Calculated properties

Q: What does PBE give for MgAl₂O₄ spinel (space group Fd3̄m, No. 227)?
A: The second-order elastic constant C33 is 255 GPa, the second-order elastic constant C44 is 141 GPa and the second-order elastic constant C66 is 141 GPa.
In experiments on MgAl2O4 (Fd-3m), the C44 is 154.8 GPa (spinel, single crystal, MHz ultrasonics).

Task: estimate the vdW-DF3-opt2 result for cubic Sr (space group Fm3̄m, No. 225).
Answer: second-order elastic constant C33 15.7 GPa, second-order elastic constant C44 15.6 GPa and second-order elastic constant C66 15.6 GPa
Experimentally, it has a C44 of 9.9 GPa (from measured phonon spectra).

Task: estimate the rev-vdW-DF2 result for CsCl-type CsBr.
Answer: second-order elastic constant C33 31.6 GPa, second-order elastic constant C44 9.6 GPa and second-order elastic constant C66 9.6 GPa
In the lab, CsBr (Pm-3m) shows a C44 of 7.56 GPa (single crystal, 300 K).

Task: estimate the revPBE result for cubic perovskite EuTiO₃.
Answer: second-order elastic constant C33 303 GPa, second-order elastic constant C44 90.8 GPa and second-order elastic constant C66 90.8 GPa
In experiments on it, the C44 is 116.3 GPa (cubic perovskite, single crystal, 288 K, resonant ultrasound spectroscopy).

Q: What does BLYP give for rock-salt CaTe (space group Fm-3m)?
A: The second-order elastic constant C33 is 70.7 GPa, the second-order elastic constant C44 is 19.5 GPa and the second-order elastic constant C66 is 19.5 GPa.

Task: estimate the B3LYP result for B2 RuAl (space group Pm-3m).
Answer: second-order elastic constant C33 314 GPa, second-order elastic constant C44 102 GPa and second-order elastic constant C66 102 GPa

Task: estimate the r2SCAN+D4 result for tetragonal YNi₂B₂C (space group I4/mmm, No. 139).
Answer: second-order elastic constant C33 288 GPa, second-order elastic constant C44 68.7 GPa and second-order elastic constant C66 143 GPa
In experiments on it, the C33 is 256.1 GPa (77 K, ultrasonic phase method), the C44 is 67 GPa (single crystal, 300 K, ultrasonic time of flight) and the C66 is 142 GPa (300 K, ultrasound).

Q: What does PBE+D3 give for hcp Ho?
A: The second-order elastic constant C33 is 91.1 GPa, the second-order elastic constant C44 is 28.0 GPa and the second-order elastic constant C66 is 28.1 GPa.
When it is measured, the C33 is 81.1 GPa (hcp, 300 K) and the C44 is 26.1 GPa (hcp, 300 K).